Computed values

ordered PbS₀.₅Se₀.₅ (R3̄m, rhombohedral), at 0.5 GPa by rev-vdW-DF2 => average volume per atom 27.6 A^3/atom
GaSb (I-4m2), at 1 GPa by DFT-r2SCAN => average volume per atom 23.0 A^3/atom
ordered PbSe₀.₂Te₀.₈ (I4/mmm, tetragonal) by GFN1-xTB (tight binding) => average volume per atom 29.3 A^3/atom
diamond (C), -0.5% biaxial strain in the (111) plane by DFT-PBE => average volume per atom 5.6 A^3/atom [observed: unstrained C (Fd-3m): volume = 5.67 Å³/atom (diffraction)]
Ta₃Nb₂VN₆ (tantalum niobium vanadium nitride) (Pm, monoclinic), -1% biaxial strain in the (100) plane by PET-OMat-S (machine-learned potential) => average volume per atom 10.5 A^3/atom
AgLiTa2O6 (Cmmm), at 6 GPa by PET-OMat-S+D3(BJ) (machine-learned potential) => average volume per atom 11.5 A^3/atom
Ni (Fd3̄m, cubic), at 4.5 GPa by SevenNet-0 (machine-learned potential) => average volume per atom 10.3 A^3/atom [observed: Ni (Fm-3m) at ambient pressure: volume = 10.94 Å³/atom (293 K, diffraction)]
LiCdF₃ (lithium cadmium fluoride) (Pm3̄m, cubic) by DFT (LDA) => average volume per atom 15.6 A^3/atom
AuCuSn₂ intermetallic (P3̄m1, trigonal), -1.6% biaxial strain in the (10-10) plane by PET-MAD-S 1.6 (machine-learned potential) => average volume per atom 20.4 A^3/atom
Si2GeSn (P-4m2), +2.4% biaxial strain in the (001) plane by DFT-PBE => average volume per atom 25.6 A^3/atom
ordered CdS₀.₇₅Se₀.₂₅ (P3m1, trigonal), at 8 GPa by PET-OMat-S (machine-learned potential) => average volume per atom 24.0 A^3/atom
ordered NbAs₀.₅P₀.₅ (Cm, monoclinic) by DFT-r2SCAN => average volume per atom 16.7 A^3/atom
TaWRu₃Co₃ intermetallic (P4mm, tetragonal), -1.5% biaxial strain in the (001) plane by DFT-PBEsol => average volume per atom 12.6 A^3/atom
La₂ScAlO₆ (lanthanum scandium aluminum oxide) (P4/mmm, tetragonal), at 7.5 GPa by PET-MAD-S 1.6 (machine-learned potential) => average volume per atom 11.5 A^3/atom
NbMo₃N₄ (niobium molybdenum nitride) (P2/m, monoclinic), -1.5% uniaxial strain along [001] by DFT-r2SCAN => average volume per atom 10.1 A^3/atom
TiTaO₄ (titanium tantalum oxide) (Cmmm, orthorhombic) by SevenNet-l3i5 (machine-learned potential) => average volume per atom 11.5 A^3/atom